Calculated properties

Formula	Symmetry	System	Method	Remark	Result	measured
BO2Rb	R-3c	-	optB86b-vdW	-	lattice constant a 13.230 Å; lattice constant c 7.553 Å	a = 13.157, c = 7.743 Å (293 K, diffraction)
PRe2	Pnma	-	rev-vdW-DF2	-	volume 14 Å³/atom	volume 13.62 Å³/atom (diffraction)
1T-TiSe2	P-3m1	-	LDA, Reuss's bound, as under hydrostatic pressure	-	bulk modulus 46 GPa	-
Br3Cr	R-3	-	r2SCAN+rVV10	without LO-TO splitting	top optical phonon 305 cm-1	highest zone-centre phonon 278 cm⁻¹ (rhombohedral BiI3 type, single crystal, Raman spectroscopy)
spinel Co2O4Zn	-	-	PBE+D3	-	lattice constant a 8.105 Å	a = 8.047 Å (spinel)
CrK2O4	Pnma	-	DFT (LDA)	-	static permittivity 7	static permittivity 7.31
AsCNb2 MAX phase	P63/mmc	-	vdW-DF-cx	-	energy of formation -0.7 eV/atom	-
LaPd2As2	I4/mmm	-	rev-vdW-DF2	-	longitudinal speed of sound 4.23 km/s; transverse speed of sound 2.04 km/s; Debye temperature 252 K	Debye temperature 261 K (ThCr2Si2 type, collapsed tetragonal, calorimetric)
RbTi2(PO4)3	R-3c	-	vdW-DF-cx	-	bulk modulus 117 GPa	bulk modulus 104 GPa (R-3c, single crystal, high-pressure single-crystal XRD)
HoN	Fm-3m	-	AM05	-	energy of formation -1.8 eV/atom	formation enthalpy -1.84 eV/atom (rock salt)
AsI3	R-3	r2SCAN+rVV10 optimized structure	RPA	-	energy of formation -0.2 eV/atom	formation enthalpy -58.2 kJ/mol (D0_5, trigonal, 298 K)
alpha-O8P2Sr3	R-3m	-	PBE0	-	isotropic shear modulus 43.7 GPa; isotropic Young's modulus 113 GPa; isotropic Poisson's ratio 0.291; elastic constant C11 148 GPa; elastic constant C12 64.7 GPa; elastic constant C13 50.6 GPa	-
AlSb	F-43m	-	r2SCANh	-	static permittivity 11	static permittivity 12.04
CuFeS2	I-42d	-	DFT (LDA)	without LO-TO splitting	top optical phonon 427 cm-1	-
Cl3HgTl	Pnma	-	r2SCAN0	-	calculated band gap 4.9 eV	band gap 2.74 eV (single crystal, 292 K, optical absorption edge)
D022 VAl3	I4/mmm	-	DFT-PBE	-	energy of formation -0.3 eV/atom	formation enthalpy -111 kJ/mol, or -0.288 eV per atom (at 298 K, by calorimetry)
Ba3NiO9Ta2	P-3m1	-	HSE06+D3	-	calculated band gap 4.9 eV	-
Tl2TeI6	P21/c	-	DFT-r2SCAN	-	lattice constant a 7.851 Å; lattice constant b 8.575 Å; lattice constant c 13.708 Å; cell angle β 124.14 degrees	a = 7.765, b = 8.174, c = 13.756 Å (X-ray powder diffraction, on the paper's own axes)
BiP2S7Tl2	C2/c	r2SCAN+rVV10 optimized structure	CAM-B3LYP	-	calculated least direct gap 5.45 eV	-
CoF3Rb	Pm-3m	-	AM05	in its own antiferromagnetic order	net moment 0.0 μB/atom	-
MgGa2S4	C2/c	-	DFT-PBEsol	of the electrons alone, at long wavelengths	refractive index 2.42; birefringence 0.0746	-
AgTe2Tl	I-4m2	-	r2SCANh	-	lattice constant a 3.550 Å; lattice constant c 18.845 Å	a = 3.92, c = 15.22 Å (298 K)
chalcopyrite AgGaS2	I-42d	using the r²SCAN-relaxed structure	HLE17	-	calculated band gap 2.0 eV	band gap 2.73 eV
Ba	Im-3m	-	PBEsol, Reuss's bound at 300 K, on the crystal relaxed again in that	-	bulk modulus 9 GPa	bulk modulus 10.5 GPa (isothermal)